Calculated properties

## orthorhombic CsSnI3 (Pnma)
DFT-LDA results
remark: it relaxed far from the starting structure
formation energy: -0.94 eV atom⁻¹

## rock salt MgO
r2SCAN+D3 results
formation energy: -3.04 eV atom⁻¹
expt.: formation enthalpy = -601.7 kJ/mol (298.15 K, coarse-grained)

## Heusler Ni2TiGa
OFR2 results
volume: 12.3 Å³/atom
expt.: volume = 12.71 Å³/atom (diffraction)

## bertrandite Be4Si2O7(OH)2
r²SCAN results
crystal cohesive energy: 5.87 eV atom⁻¹

## Zn2GeO4 (R-3)
BEEF-vdW results
formation energy: -1.57 eV atom⁻¹

## orthorhombic SmAlO3 (Pnma)
r2SCAN+D3 results
high-frequency relative permittivity: 4.10

## chalcopyrite AgGaSe2 (I-42d)
optB88-vdW results
elastic stiffness coefficient c33: 60.7 GPa
elastic stiffness coefficient c44: 16.1 GPa
elastic stiffness coefficient c66: 24.7 GPa
expt.: C33 = 70.7 GPa (inelastic neutron scattering), C44 = 21.2 GPa (inelastic neutron scattering), C66 = 24.7 GPa (inelastic neutron scattering)

## olivine-type BeAl2O4
DFT-LDA results
shear modulus of a randomly oriented polycrystal: 162 GPa
aggregate Young's modulus: 395 GPa
Poisson coefficient ν in the isotropic approximation: 0.223
elastic stiffness coefficient c11: 442 GPa
elastic stiffness coefficient c12: 128 GPa
elastic stiffness coefficient c13: 116 GPa
expt.: shear modulus = 158.58 GPa (olivine, 298 K, Hill average from single-crystal constants, ultrasonic pulse), Young's modulus = 451 GPa (alexandrite), Poisson's ratio = 0.3

## orthorhombic LuCoC2 (Amm2)
r²SCAN results
spin moment of cobalt: 0.00 Bohr magnetons

## LiSrAlF6 (LiSAF)
BLYP results
shear modulus of a randomly oriented polycrystal: 29.2 GPa
aggregate Young's modulus: 74.8 GPa
Poisson coefficient ν in the isotropic approximation: 0.279
elastic stiffness coefficient c11: 93.0 GPa
elastic stiffness coefficient c12: 33.4 GPa
elastic stiffness coefficient c13: 40.2 GPa
expt.: Young's modulus = 109 GPa (trigonal, 300 K)

## orthorhombic CsYCdSe3 (Cmcm)
GGA-PBE results
unit-cell parameter a: 4.300 Å
cell length b: 16.365 Å
c-axis lattice parameter: 11.206 Å
expt.: a = 4.239, b = 15.819, c = 11.064 Å (153 K, diffraction, on the paper's own axes)

## chalcopyrite CdGeAs2 (I-42d), on the r2SCAN+rVV10 structure
RPA results
K0: 66 GPa
expt.: bulk modulus = 70 GPa

## cubic CoSb3 (Im-3)
HSEsol results
shear modulus of a randomly oriented polycrystal: 73.8 GPa
aggregate Young's modulus: 179 GPa
Poisson coefficient ν in the isotropic approximation: 0.211
elastic stiffness coefficient c11: 226 GPa
elastic stiffness coefficient c12: 41.6 GPa
elastic stiffness coefficient c13: 41.6 GPa
expt.: shear modulus = 57 GPa (skutterudite, 298 K, 95% dense), Young's modulus = 136 GPa (skutterudite, 298 K, 99% dense), Poisson's ratio = 0.23 (skutterudite, 298 K, 99% dense)

## spinel Co3O4
HSE results
K0: 233 GPa
expt.: bulk modulus = 190.5 GPa (polycrystal, 295 K, resonant ultrasound spectroscopy)

## Cr5Si3 (I4/mcm)
GGA-PBEsol results
spin moment of chromium: 0.00 Bohr magnetons
spin moment of silicon: 0.00 Bohr magnetons

## alpha-MnS
rVV10 results
unit-cell parameter a: 5.162 Å
expt.: a = 5.224 Å (α, 299 K, synthetic)

## monoclinic Li2In2SiSe6 (Cc)
B3LYP results
theoretical minimum direct band gap: 2.74 eV
expt.: band gap = 2.54 eV (powder)

## ZnWO4 (P2/c)
r2SCANh results
low-frequency dielectric constant: 17.3
expt.: static permittivity = 16.6

## wurtzite CdS, r2SCAN+rVV10 optimized structure
an optimally tuned hybrid with spin-orbit coupling results
theoretical minimum direct band gap: 2.73 eV
expt.: band gap = 2.42 eV (wurtzite, at Γ)

## orthorhombic LiGaO2 (Pna21)
r²SCAN results
high-frequency relative permittivity: 3.11
expt.: electronic permittivity = 2.9 (along b, spectroscopic ellipsometry)

## alpha-NbO2 (I41/a)
B3LYP results
low-frequency dielectric constant: 24.4
expt.: static permittivity = 17.5 (low-temperature tetragonal, along c, 298 K, IR reflectance oscillator fit)

## 2H-AlN
PBEsol, at 300 K with vibrations, on the crystal relaxed again in that results
volume: 10.6 Å³/atom
expt.: volume = 10.43 Å³/atom (diffraction)

## cubic Tl2Cd2(SO4)3 (P213)
HSE06, corrected for spin-orbit coupling results
theoretical band gap: 5.78 eV

## orthorhombic TiOBr (Pmmn)
GGA-PBEsol results
magnetic moment per atom: 0.00 μB/atom

## defect chalcopyrite ZnGa2S4
r²SCAN results
unit-cell parameter a: 5.313 Å
c-axis lattice parameter: 10.394 Å
expt.: a = 5.274, c = 10.44 Å (defect chalcopyrite, 298 K, structure assignment uncertain)

## beta-FeB
optB88-vdW results
magnetic moment per atom: 0.58 μB/atom
expt.: saturation moment per atom = 0.56 μB (FeB type, bulk magnetic measurements)

## pyrite-type OsTe2
DFT-LDA results
unit-cell parameter a: 6.359 Å
expt.: a = 6.38 Å (C2 (pyrite type), diffraction)

## monoclinic NbS2Cl2 (C2/m)
HSEsol results
theoretical minimum direct band gap: 2.52 eV

## CuSiO3·H2O (R-3)
DFT-LDA results
elastic stiffness coefficient c33: 182 GPa
elastic stiffness coefficient c44: 41.3 GPa
elastic stiffness coefficient c66: 42.9 GPa

## cubic YbTe (Fm-3m)
BEEF-vdW results
K0: 32 GPa
expt.: bulk modulus = 46 GPa (powder, high-pressure X-ray diffraction)

## hexagonal VCo3 (P63/mmc)
r2SCAN+D4 results
formation energy: -0.05 eV atom⁻¹

## α-CdSO4
r²SCAN results
theoretical band gap: 4.00 eV